First-principles data

PET-OMat-S (machine-learned potential) predicts that La2FeCoSi2 (space group P-4m2, tetragonal) (biaxially strained by -1% in the (100) plane) has a V/N of 19.6 Å3/atom. SevenNet-l3i5+D3(BJ) (machine-learned potential) gives Ga2AlAs3 (space group I-4m2, tetragonal) a V/N of 23.0 Å3/atom. EAM (force field) gives bcc elemental tantalum a V/N of 18.0 Å3/atom. As measured, Ta (Im-3m) has a volume of 18.01 Å³/atom (diffraction). PET-OMAD-S (machine-learned potential) predicts that BaCaTi2O6 (space group P4/mmm, tetragonal) (-0.5% [110] uniaxial strain) has a V/N of 11.9 Å3/atom. r2SCAN+rVV10 predicts that TiMo2TaTe8 (space group Pmm2, orthorhombic) has a V/N of 26.3 Å3/atom. LDA gives SnSb2Se2Te2 (space group R3m, rhombohedral) (+3% [1-100] uniaxial strain) a V/N of 28.5 Å3/atom. GGA-PBE gives ZrTiN2 (space group R-3m) a V/N of 10.9 Å3/atom. MACE-MPA-0 (machine-learned potential) predicts that La3Ni2B2N3 (space group I4/mmm, tetragonal) (biaxially strained by -2.4% in the (001) plane) has a V/N of 13.9 Å3/atom. When unstrained La3Ni2B2N3 (I4/mmm) is measured, the volume is 14.30 Å³/atom (diffraction). GGA-PBE gives SnSi3O8 (space group C2/m, monoclinic) (biaxially strained by -1% in the (010) plane) a V/N of 8.9 Å3/atom. SevenNet-0 (machine-learned potential) predicts that AlNbO4 (aluminum orthoniobate) (space group Pbcn, orthorhombic) (biaxially strained by -1.2% in the (001) plane) has a V/N of 10.3 Å3/atom. optB88-vdW gives P (elemental phosphorus) (space group Cmce, orthorhombic) a V/N of 20.1 Å3/atom. Experiment gives it a volume of 19.03 Å³/atom (293 K, diffraction). SevenNet-l3i5 (machine-learned potential) gives GeFe2O4 (space group Fd-3m) a V/N of 11.1 Å3/atom. Experimentally, it has a volume of 10.63 Å³/atom (diffraction). GFN1-xTB (tight binding) gives Ge13Sn3 (space group Cm, monoclinic) a V/N of 25.7 Å3/atom. EAM (force field) predicts that CoNi2Cu3 (space group Pmmm) has a V/N of 11.4 Å3/atom. GGA-PBEsol gives PdCo3 (space group R-3m, rhombohedral) a V/N of 11.6 Å3/atom. MACE-MPA-0 (machine-learned potential) gives KPO3 (potassium metaphosphate) (space group R3m, rhombohedral) (at a pressure of 2 GPa) a V/N of 17.4 Å3/atom. When KPO3 (Pnma) at ambient pressure is measured, the volume is 17.11 Å³/atom (diffraction). GGA-PBEsol predicts that C (space group Fd-3m) (-3% biaxial strain in the (001) plane) has a V/N of 5.3 Å3/atom. Experiment gives unstrained C (Fd-3m) a volume of 5.67 Å³/atom (293 K, diffraction). rev-vdW-DF2 gives ScCl (space group R-3m) a V/N of 22.9 Å3/atom. SevenNet-0 (machine-learned potential) predicts that Ti3AlB (space group Pm-3m, cubic) (-2.4% [110] uniaxial strain) has a V/N of 15.1 Å3/atom. GGA-PBEsol predicts that InGa5P3As3 (space group Cm, monoclinic) (biaxially strained by -0.75% in the (001) plane) has a V/N of 22.0 Å3/atom. PET-OMAD-S (machine-learned potential) gives tausonite (strontium titanium trioxide) (biaxially strained by -0.8% in the (001) plane) a V/N of 11.6 Å3/atom. As measured, unstrained SrTiO3 (Pm-3m) has a volume of 11.85 Å³/atom (diffraction). MACE-MPA-0 (machine-learned potential) gives SrPbZr2O6 (space group P4/mmm) a V/N of 14.8 Å3/atom. r²SCAN predicts that Sn3S2Se (space group P-3m1, trigonal) has a V/N of 25.3 Å3/atom. GGA-PBE predicts that InN (indium mononitride) has a V/N of 16.1 Å3/atom. Measurements on it find a volume of 15.39 Å³/atom (diffraction).